DFT results

r2SCAN run on Th4C3N (#221) finished: heat of formation = -0.76 eV/atom
r2SCAN+D4 run on BiBr3 (Pnnm) finished: heat of formation = -0.81 eV/atom; vs lab value: BiBr3 (P21/c): formation enthalpy = -276 kJ/mol, or -0.715 eV per atom (at 298 K)
r2SCAN run on Ba2LaGaO5 (Ima2) finished: heat of formation = -2.96 eV/atom
r2SCAN+rVV10 run on Ir2Y4Li3I6 (#6) finished: heat of formation = -1.23 eV/atom
r2SCAN+rVV10 run on LaPSeS3 (#110) finished: heat of formation = -1.26 eV/atom
PBEsol run on HgBa2Te (#225) finished: heat of formation = -0.95 eV/atom
r2SCAN+rVV10 run on BaBr2 (Pbca) finished: heat of formation = -2.51 eV/atom; vs lab value: BaBr2 (Pnma): formation enthalpy = -757.3 kJ/mol (298 K)
PBEsol run on MoTiH4 (#123) finished: heat of formation = -0.34 eV/atom
r2SCAN+rVV10 run on bismuth sulfobromide (#129) finished: heat of formation = -0.50 eV/atom; vs lab value: BiSBr (Pnma): formation enthalpy = -168 kJ/mol (give or take 0.02, at 298 K, from decomposition pressures)
r2SCAN+rVV10 run on PtHgS2 (#12) finished: heat of formation = -0.34 eV/atom
r2SCAN+rVV10 run on HfCu2Br6 (#148) finished: heat of formation = -0.99 eV/atom
r2SCAN+rVV10 run on In4SiS4 (#9) finished: heat of formation = -0.54 eV/atom
r2SCAN+rVV10 run on BiF4 (#139) finished: heat of formation = -2.15 eV/atom
r2SCAN run on BeZnGeO4 (#62) finished: heat of formation = -2.08 eV/atom
r2SCAN run on SnNa2TeO6 (#14) finished: heat of formation = -1.64 eV/atom
r2SCAN+rVV10 run on RbBSe2 (#15) finished: heat of formation = -0.74 eV/atom